Calculated properties

In2Te2BrI in Cm was studied in rVV10 (remark: without LO-TO splitting), where its highest-frequency Γ mode without LO–TO splitting equals 205 cm^-1. BiHgSrK in F-43m was studied in r2SCAN (remark: without LO-TO splitting), where its highest-frequency Γ mode without LO–TO splitting equals 130 cm^-1. Au2RhSc in P4/mmm was studied in PBEsol (remark: without LO-TO splitting), where its highest-frequency Γ mode without LO–TO splitting equals 230 cm^-1. Within PBEsol, magnesium telluride (MgTe) in R3m (under an applied pressure of 0.5 GPa) (remark: without LO-TO splitting) is found to have a highest-frequency Γ mode without LO–TO splitting of 274 cm^-1. silver aluminum oxide (AgAlO2) in P6_3/mmc (-1.5% biaxial strain parallel to (11-20)) was studied in r²SCAN+D3(BJ) (remark: without LO-TO splitting), where its highest-frequency Γ mode without LO–TO splitting equals 839 cm^-1. Measurements on unstrained AgAlO2 (3-layer polytype, R-3m) find a highest zone-centre phonon of 711 cm⁻¹ (powder, Raman). Within r2SCAN, PtTa in P4/mmm (remark: without LO-TO splitting) is found to have a highest-frequency Γ mode without LO–TO splitting of 161 cm^-1. Within HSE06, MgRaPH in P3m1 (+1% biaxial strain parallel to (0001)) (remark: without LO-TO splitting) is found to have a highest-frequency Γ mode without LO–TO splitting of 1007 cm^-1. Cr2SrC2 in I4/mmm was studied in PET-OMat-S (machine-learned potential) (remark: without LO-TO splitting), where its highest-frequency Γ mode without LO–TO splitting equals 588 cm^-1. Within PET-OMat-S (machine-learned potential), Pt3Mo in Pm-3m (in the CrPt3 lattice) (remark: without LO-TO splitting) is found to have a highest-frequency Γ mode without LO–TO splitting of 180 cm^-1. Al2GaNP2 in P3m1 (-1% biaxial strain parallel to (0001)) was studied in PBEsol (remark: without LO-TO splitting), where its highest-frequency Γ mode without LO–TO splitting equals 577 cm^-1. AgSr2O2I in R-3m (in the Sr2AgO2Br lattice) was studied in PBEsol (remark: without LO-TO splitting), where its highest-frequency Γ mode without LO–TO splitting equals 572 cm^-1. Within MACE-MPA-0 (machine-learned potential), ZnAl2SeTe3 in P1 (remark: without LO-TO splitting) is found to have a highest-frequency Γ mode without LO–TO splitting of 331 cm^-1. Within PET-OMat-S (machine-learned potential), InCuPt2 in Fm-3m (remark: without LO-TO splitting) is found to have a highest-frequency Γ mode without LO–TO splitting of 171 cm^-1. Within LDA, 2H-niobium disulphide in P6_3/mmc (+3% axial strain in the [11-20] direction) (remark: without LO-TO splitting) is found to have a highest-frequency Γ mode without LO–TO splitting of 406 cm^-1. In the lab, unstrained NbS2 (3-layer polytype, R3m) shows a highest zone-centre phonon of 450 cm⁻¹ (Raman spectroscopy). Within PET-OMat-S (machine-learned potential), gamma-Nb4N3 in I4/mmm (remark: without LO-TO splitting) is found to have a highest-frequency Γ mode without LO–TO splitting of 567 cm^-1. BiNi6V in P4/mmm was studied in SevenNet-0 (machine-learned potential) (remark: without LO-TO splitting), where its highest-frequency Γ mode without LO–TO splitting equals 259 cm^-1. rubidium hexachlorozirconate (Rb2ZrCl6) in R-3 (+3.6% biaxial strain parallel to (11-20)) was studied in r²SCAN+D3(BJ) (remark: without LO-TO splitting), where its highest-frequency Γ mode without LO–TO splitting equals 326 cm^-1. CoFeTiSi in F-43m (-0.75% biaxial strain parallel to (001)) was studied in MACE-MPA-0 (machine-learned potential) (remark: without LO-TO splitting), where its highest-frequency Γ mode without LO–TO splitting equals 357 cm^-1. VTi2C2Si in P-6m2 was studied in PBEsol (remark: without LO-TO splitting), where its highest-frequency Γ mode without LO–TO splitting equals 690 cm^-1. Within PBEsol, Al4InP2Sb3 in R3m (under an applied pressure of 4 GPa) (remark: without LO-TO splitting) is found to have a highest-frequency Γ mode without LO–TO splitting of 458 cm^-1. CsCl-type KH in Pm-3m (+2.4% biaxial strain in the (001) plane) was studied in optPBE-vdW (remark: without LO-TO splitting), where its highest-frequency Γ mode without LO–TO splitting equals 366 cm^-1. Within HSE06, La2MgCd in P4/mmm (remark: without LO-TO splitting) is found to have a highest-frequency Γ mode without LO–TO splitting of 199 cm^-1. IrCo3Nb4 in I4/mmm (-4.5% axial strain in the [110] direction) was studied in PBEsol (remark: without LO-TO splitting), where its highest-frequency Γ mode without LO–TO splitting equals 283 cm^-1. RhPtB2 in I-4m2 (under an applied pressure of 3 GPa) was studied in PET-MAD-S 1.6 (machine-learned potential) (remark: without LO-TO splitting), where its highest-frequency Γ mode without LO–TO splitting equals 869 cm^-1.